{"formula": "monoclinic BaAl4O7", "sg": "C2/c", "xc": "r²SCAN", "atomic volume [Å3/atom]": 13.8}
{"formula": "monoclinic Y2O2(O2)", "sg": "C2/m", "xc": "HSE06", "theoretical direct gap E_g^dir [eV]": 5.91}
{"formula": "rhombohedral BaSbO3Se", "sg": "R-3", "xc": "HSE06", "theoretical direct gap E_g^dir [eV]": 2.25}
{"formula": "tetragonal MoZnAl2", "sg": "I4/mmm", "xc": "r²SCAN", "formation energy per atom [eV per atom]": -0.25}
{"formula": "defect chalcopyrite HgAl2Se4", "xc": "HSE06", "theoretical direct gap E_g^dir [eV]": 2.46}
{"formula": "CaFeAsH", "sg": "P4/nmm", "xc": "r²SCAN", "magnetic moment per atom [Bohr magnetons per atom]": 0.00}
{"formula": "cubic Zr3Tl", "sg": "Pm-3m", "xc": "r2SCAN, from the Fermi surface", "average plasma frequency ω_p [eV]": 4.17}
{"formula": "orthorhombic Na5As2H", "sg": "Amm2", "xc": "HSE06", "theoretical band-gap energy [eV]": 1.06}
{"formula": "rhombohedral silver monoiodide", "sg": "R3m", "xc": "r²SCAN", "remark": "without LO-TO splitting", "highest phonon wavenumber at q = 0 (without LO–TO splitting) [cm^-1]": 115, "expt.": "AgI (P63mc): highest zone-centre phonon = 112 cm⁻¹ (nanostructure, Raman scattering)"}
{"formula": "triclinic NbTe4I", "sg": "P-1", "xc": "r2SCAN+D4", "theoretical band-gap energy [eV]": 0.49}
{"formula": "monoclinic Sr3Ca3C6S2", "sg": "P2_1", "xc": "BEEF-vdW", "magnetic moment per atom [Bohr magnetons per atom]": 0.00}
{"formula": "monoclinic CaIn7Sn", "sg": "Cm", "xc": "r2SCAN, from the optical spectrum", "plasma frequency of the Drude term [eV]": 5.37}
{"formula": "Th2SbTe", "sg": "Fm-3m", "xc": "r²SCAN", "ρ(300 K) [μΩ-cm]": 22.9}
{"formula": "cubic copper(II) sulphide", "sg": "F-43m", "xc": "PBEsol", "direction-averaged CLTE (PBEsol, full QHA, T = 300 K) [10⁻⁶/K]": 5.6, "fraction of the positive thermal expansion canceled by negative-Grüneisen modes at 300 K (PBEsol) [%]": 42, "expt.": "CuS (hexagonal covellite, P63/mmc): linear thermal expansion coefficient = 15 10⁻⁶/K (along c, 300 to 700 K, powder X-ray diffraction)"}
{"formula": "trigonal barium aluminum silicate", "sg": "P-3c1", "case": "temperature: 300", "xc": "Boltzmann equation in r2SCAN", "directionally averaged lattice thermal conductivity κ_L at 300 K from the r2SCAN phonon BTE [W/(m·K)]": 4.00, "300 K lattice thermal conductivity (LTC) in the lowest-κ direction from r2SCAN Boltzmann transport calculations [W/(m·K)]": 1.86, "max-to-min anisotropy ratio of the phonon thermal conductivity at 300 K from r²SCAN BTE calculations": 2.72, "mean phonon Γ/ω at 300 K (r2SCAN BTE) [%]": 2.0, "fractional contribution of intermode tunnelling to κ_ph at T = 300 K from the phonon Boltzmann equation in r2SCAN [%]": 9, "expt.": "BaAl2Si2O8 (celsian, C2/c): thermal conductivity = 3.25 W/(m K) (298 K)"}
{"formula": "hexagonal anhydrous calcium sulfate", "sg": "P6_222", "xc": "r2SCAN, of the electrons alone, at long wavelengths", "refractive index n": 1.530, "refractive index anisotropy (Δn)": 0.067, "expt.": "refractive index = 1.505 (soluble anhydrite); CaSO4 (anhydrite, Cmcm): size of the birefringence = 0.044 (at 589 nm)"}
{"formula": "cubic LaYRh6H2", "sg": "Fm-3m", "xc": "r²SCAN", "volumetric mass density [g/cm3]": 10.20, "formation energy with respect to competing phases [meV per atom]": 88, "cohesive energy [eV per atom]": 4.97, "N(E_F) [per eV per atom]": 0.66}
{"formula": "trigonal Al5AsO9", "sg": "P-3", "xc": "the Bethe-Salpeter equation (on r2SCAN's bands)", "total oscillator strength f_tot of the first bright exciton [per nm³]": 1.44, "singlet–triplet energy gap ΔE_ST [meV]": 928.9, "polarization-maximized oscillator strength of the lowest bright excitonic transition [per nm³]": 2.2, "BSE-calculated electron–hole binding energy of the lowest-lying spin-singlet exciton [eV]": 1.029, "energy of the first bright exciton relative to the lowest singlet exciton [meV]": 0.000, "energy of the first non-dark singlet exciton relative to the lowest singlet [meV]": 0.000}
{"formula": "tetragonal KSrRh4B4", "sg": "P4/mmm", "xc": "PBEsol", "volumetric mass density [g/cm3]": 5.81, "N(E_F) [per eV per atom]": 0.21}
{"formula": "tetragonal LaNi2B2C2", "sg": "I4/mmm", "xc": "PBE", "volumetric mass density [g/cm3]": 6.01, "formation energy with respect to competing phases [meV per atom]": 155, "cohesive energy [eV per atom]": 6.22, "N(E_F) [per eV per atom]": 0.37}
{"formula": "La2MgSi2Te2", "sg": "R-3m", "xc": "r²SCAN", "magnetic moment per atom [Bohr magnetons per atom]": 0.00}
{"formula": "tetragonal LuAgBi2", "sg": "P4/nmm", "xc": "PBEsol", "ω_ln [meV]": 7.5, "electron–phonon coupling constant times mean square phonon energy [meV²]": 30}
{"formula": "KBeAs", "sg": "P63/mmc", "xc": "an independent-particle absorption spectrum (r2SCAN, shifted to HSE06's gap)", "ε_∞ (IPA)": 6.15, "polarization anisotropy of the absorption onset [eV]": 0.27, "theoretical absorption onset relative to the band gap [eV]": 0.77}
{"formula": "SrGa2Al2", "sg": "I4/mmm", "xc": "r²SCAN", "α_sol (flat surface) [%]": 42, "plasmonic FOM (−Re ε/Im ε) at 250 nm": 1.47, "R(250 nm) [%]": 70, "luminous transmittance in daylight (10 nm film) [%]": 13, "reflectivity difference ΔR between polarisations at λ = 250 nm [points]": 0}